According to LDA, TaNb6Ag (Pm-3) (remark: doubtful: the average over energy may be far from the value at the Fermi level itself, and can even change the other way) has a density of electronic states g(E) within roughly 0.2 eV on either side of the Fermi level of 1.369 states/eV per atom.

At the HSE06 level, Sc2Zr3N4 (P-3m1) (remark: doubtful) shows a density of electronic states g(E) within roughly 0.2 eV on either side of the Fermi level of 0.283 states/eV per atom.

At the HSE06 level, Cu6SnWSeS7 (R3m) shows an atomic volume of 21 Å^3/atom.

According to GFN1-xTB (tight binding), 2H-tungsten disulphide (+2% (0001) biaxial strain, out-of-plane dimension fixed) (remark: doubtful: it relaxed to a cell whose proportions differ from the given one's by over 8%) has a theoretical Eg (direct) of 1.839 eV. In experiments on unstrained WS2 (P63/mmc), the smallest direct gap is 1.97 eV (spectroscopic ellipsometry).

At the MACE-MPA-0 (machine-learned potential) level, Na2HfWO6 (R-3) shows an atomic volume of 12 Å^3/atom.

According to PBEsol, ScZrCoZn (P4mm) (shear strain of +3% between the [001] and [100] directions) has a magnetic moment of 0.1 μ_B/atom.

At the HSE06 level, calcium indate (Fd-3m) (biaxially strained by -3.6% in the (001) plane) shows a frequency of the lowest Γ-point optical mode (negative values denote imaginary frequencies) of 89.11 cm^-1.

At the MVS level, Ag2ZnGeS2Se2 (Fmm2) shows a theoretical Eg (direct) of 1.075 eV.

According to r2SCAN, Hg5Zn2Te7 (I-4m2) has a lattice parameter along the a axis of 4.550 angstrom, a c of 45.20 angstrom, a density of 7.196 g cm⁻³ and a ⟨dNN⟩ of 2.768 angstrom.

At the AM05 level, La2Co2AlSi (P4mm) shows a density of electronic states g(E) within roughly 0.2 eV on either side of the Fermi level of 0.670 states/eV per atom.

According to r²SCAN+SOC, W4TiC5 (P-6m2) has a density of electronic states g(E) within roughly 0.2 eV on either side of the Fermi level of 0.275 states/eV per atom, a largest local spin magnetic moment μ_spin of 0.426 μB and a largest single-atom μ_orb (magnitude) of 0.014 μB.

According to LDA, CaRuPtSi2 (I-4m2) has an atomic volume of 16 Å^3/atom.